First-principles data

compound, space group, case, method, remark, highest-frequency Γ mode without LO–TO splitting [cm-1], observed
TaSnS₄, -, "2D sheet, in the unit cell of TaSnSe₄", PET-MAD-S 1.6 (machine-learned potential), without LO-TO splitting, 345, -
SrNi2GaSi, I4mm, -, PET-OMat-S (machine-learned potential), without LO-TO splitting, 351, -
rock-salt scandium nitride, Fm-3m, biaxially strained by -2.25% in the (001) plane, PBEsol, without LO-TO splitting, 379, "ScN (Fm-3m): highest zone-centre phonon 340.7 cm⁻¹ (film, spectroscopic ellipsometry)"
rutile nickel fluoride, P4₂/mnm, biaxially strained by +2% in the (001) plane, PBEsol, doubtful; without LO-TO splitting, 400, -
PbTiN₂, P3m1, -, PET-MAD-S 1.6+D3(BJ) (machine-learned potential), without LO-TO splitting, 750, -
Mg₄CdZnO₆, P2/m, -, PET-OMat-S (machine-learned potential), without LO-TO splitting, 591, -
AlB₂ (aluminum diboride), P6/mmm, -, LDA, without LO-TO splitting, 1005, "highest zone-centre phonon 980 cm⁻¹ (hexagonal AlB2-type, Raman scattering)"
Sr₄As₃, I-43d, -, PET-OMat-S (machine-learned potential), without LO-TO splitting, 144, -
Pd₂Si (palladium silicide), Fm-3m, "under biaxial strain of +1.5% in the (001) plane, other dimensions fixed", PET-OMat-S (machine-learned potential), without LO-TO splitting, 287, -
NiCuZn₂, Pmmm, biaxially strained by +2.4% in the (010) plane, PET-OMat-S (machine-learned potential), without LO-TO splitting, 230, -
In2Al3AsSb4, Imm2, -, MACE-MPA-0 (machine-learned potential), without LO-TO splitting, 296, -
AlInNSb, Pmm2, -, PBEsol, without LO-TO splitting, 726, -
KHfAsCl₂, P-6m2, -, PET-OMat-S (machine-learned potential), without LO-TO splitting, 269, -
ordered In₀.₅Al₀.₅P, P-4m2, biaxially strained by +1.6% in the (001) plane, PBE, without LO-TO splitting, 391, -
AlB2-type VB2, P6/mmm, -2% biaxial strain in the (0001) plane, BLYP, without LO-TO splitting, 956, -
4H-gold, P6₃/mmc, -, PET-OMat-S (machine-learned potential), without LO-TO splitting, 135, -
WC-type HfS, P-6m2, -, r2SCAN, without LO-TO splitting, 318, -
CoCu₃, Fm-3m, -, PET-OMat-S (machine-learned potential), without LO-TO splitting, 246, -
WP (tungsten phosphide), P-6m2, -, PBE, without LO-TO splitting, 393, -
B₄N₃P, Amm2, -, PBEsol, without LO-TO splitting, 1095, -
B₂NP, R3m, "under biaxial strain of +1.5% in the (0001) plane, other dimensions fixed", PBE, without LO-TO splitting, 953, -
BAs (boron arsenide), -, 2D sheet, PET-OMat-S (machine-learned potential), without LO-TO splitting, 809, -
LaYO₃ (lanthanum yttrium oxide), P3m1, biaxially strained by +3% in the (0001) plane, vdW-DF-cx, without LO-TO splitting, 495, -
Pb₂MgS₂Se, P-3m1, -, SevenNet-l3i5 (machine-learned potential), without LO-TO splitting, 237, -